DFT results

At the r²SCAN + SOC level, MnAsTe4 [P2/m] shows an orbital moments (spins along [1 0 0.62], Mn) of 0.074 μB, an orbital moments (spins along [1 0 0.62], As) of -0.003 μB and an orbital moments (spins along b, As) of -0.002 μB.

At the r²SCAN + SOC level, Sc2Co3Ru [P63/mmc] shows a magnetic anisotropy constant of -0.28 MJ/m³ and a magnetic anisotropy energy of -0.051 meV per magnetic atom.

At the r²SCAN+rVV10 level, I4mm BaSrTi2O6(110) [perovskite (100)] on Cm InGa3N4(010) [wurtzite (11-20)] shows an interface dipole of 0.15 eV.

At the HSE06 + SOC level, electrons in CeSiO4 [I41/amd] (remark: The electrons are so heavy that they may hop rather than move in bands, which the calculation assumes) shows a highest power factor over relaxation time (300 K) of 7.6 ×10¹⁰ W/(m K² s), a highest power factor over relaxation time (600 K) of 5.6 ×10¹⁰ W/(m K² s) and a highest power factor over relaxation time (900 K) of 4.2 ×10¹⁰ W/(m K² s).

In experiments on Li2IrO3 (C2/m), the band gap is 0.34 eV (optical conductivity onset). At the r²SCAN+rVV10, corrected for spin-orbit coupling level, alpha-lithium iridate [C2/m] shows a calculated least direct gap of 0.53 eV.

According to HSE, Ca on Zr's site next to N on O's site in monoclinic ZrO2 [P21/c] (remark: Ca_Zr–N_O(+5) may not be converged; the host may rearrange around Ca_Zr(0)) has a binding energy (positive if they attract) (Fermi level at the host's own trapped hole's level) of 1.13 eV.

At the r²SCAN+rVV10 level, the beryllium sulfide (110)/SiC2N4(110) interface shows a shortest distance across of 3.36 Å.

At the r²SCAN+rVV10 level, Rb3Ce3CdS8 [R-3m] shows a mean Bader basin volume (Rb) of 28.5 Å³, a mean Bader basin volume (Ce) of 19.0 Å³, a mean Bader basin volume (Cd) of 17.8 Å³ and a mean Bader basin volume (S) of 33.4 Å³.